{"formula": "Ba₂InO₃F", "sg": "P4/nmm", "case": "-1% biaxial strain in the (001) plane", "xc": "PET-OMAD-S (machine-learned potential)", "cell volume per atom [Å³/atom]": 17}
{"formula": "W₂MoAl", "sg": "Ama2", "xc": "r2SCAN", "cell volume per atom [Å³/atom]": 15}
{"formula": "CuZnVO₄", "sg": "Cmcm", "xc": "r²SCAN+D3(BJ)", "cell volume per atom [Å³/atom]": 11}
{"formula": "YInOSe₂", "sg": "P4/nmm", "xc": "PBEsol", "cell volume per atom [Å³/atom]": 21}
{"formula": "Al₂SbAs", "sg": "P4̄m2", "xc": "revTPSS", "cell volume per atom [Å³/atom]": 26}
{"formula": "CaAg2SnTe4", "sg": "I-42m", "xc": "SevenNet-l3i5 (machine-learned potential)", "cell volume per atom [Å³/atom]": 37}
{"formula": "C49 hafnium disilicide", "sg": "Cmcm", "case": "at 16 GPa", "xc": "AM05", "cell volume per atom [Å³/atom]": 14, "observed": "HfSi2 (Cmcm) at ambient pressure: volume = 16.23 Å³/atom (diffraction)"}
{"formula": "Ca₂RuGaN", "sg": "P4/mmm", "xc": "vdW-DF3-opt1", "cell volume per atom [Å³/atom]": 18}
{"formula": "Sr2PtAgN", "sg": "P4/mmm", "xc": "LDA", "cell volume per atom [Å³/atom]": 21}
{"formula": "Co6Zn3Si2Ge", "sg": "Cmmm", "xc": "r²SCAN+SOC", "cell volume per atom [Å³/atom]": 11}
{"formula": "beta-mercury(II) sulfide", "xc": "vdW-DF-C09", "cell volume per atom [Å³/atom]": 26, "observed": "volume = 25.05 Å³/atom (diffraction)"}
{"formula": "ZnCd2", "sg": "Fm-3m", "xc": "HSE06", "cell volume per atom [Å³/atom]": 22}